| Crystal | Space group | System | experiment | Functional | Result |
|---|---|---|---|---|---|
| YMgAlGeO6 | C2 | (22-1) slab | - | r²SCAN | surface energy per unit area 1.1 J/m² |
| Nb2InC MAX phase | - | (0001) slab | - | r²SCAN | r2SCAN energy change on adsorption of H2O without dissociation -0.76 eV |
| Sc5Zr2Ta3Os10 | I4/mmm | (101) slab | - | r²SCAN | surface energy per unit area 2.9 J/m² |
| TiO2 | C2/m | (001) slab | TiO2 (P42/mnm): ionisation energy 7.57 eV (single crystal, (001) face, UPS work function plus XPS valence-band edge) | r²SCAN | IP 6.9 eV |
| BaFeN2 | Cmce | - | - | HSE06 | computed band-gap energy 1.4 eV |
| Mg3HfBe2B26 | P-1 | - | - | r2SCAN+rVV10 | volumetric mass density 3.48 g/cm3; formation energy ΔE_cp relative to the most competing phases 127 meV/atom; cohesive energy of the solid 5.86 eV per atom |
| Al2Ge5O13 | C2/c | - | - | G0W0@r2SCAN, before the exciton | computed E_g (G0W0, no excitonic correction) 5.75 eV |
| Ag2CuPS4 | I-42m | - | - | an optimally tuned hybrid (PBE-based, with a spin-orbit correction) | offset of the lowest direct gap above the band gap, calculated with the optimally tuned hybrid 0.27 eV |
| Ca2Mo3O8 | P-1 | - | - | r2SCAN+U+rVV10 | mean atomic volume 13 A^3/atom |
| BeGaSiN3 | C222 | (031) slab | - | r²SCAN | surface energy per unit area 2.4 J/m² |
| TlSc3O6 | Ia-3 | - | - | r²SCAN | volumetric mass density 5.72 g/cm3; formation energy ΔE_cp relative to the most competing phases 45 meV/atom; cohesive energy of the solid 6.16 eV per atom |
| olivine-type MgMnGeO4 | - | - | - | r2SCAN+U | largest atom-resolved magnetic moment 4.24 Bohr magnetons; saturation magnetic polarisation J_s 0.00 T; lowest energy among non-FM spin configurations, referenced to FM -15 meV per magnetic atom |
| Lu17HfZr7Al15C32 | Cm | (001) slab | - | r²SCAN | r2SCAN energy change on adsorption of CH4 without dissociation -0.36 eV |
| SrCa2Ti2O7 | Cmc21 | - | - | r²SCAN | net spin moment 0.0 μ_B/atom |
| Mo2GaB2 | I-4m2 | - | - | r²SCAN | volumetric mass density 8.50 g/cm3; formation energy ΔE_cp relative to the most competing phases 41 meV/atom; cohesive energy of the solid 5.68 eV per atom; electronic density of states at the Fermi level N(E_F) 0.25 per eV per atom |
| SiB31P32 | R3m | - | - | r2SCAN+rVV10 | volumetric mass density 2.98 g/cm3; formation energy ΔE_cp relative to the most competing phases 45 meV/atom; cohesive energy of the solid 5.34 eV per atom; electronic density of states at the Fermi level N(E_F) 0.08 per eV per atom |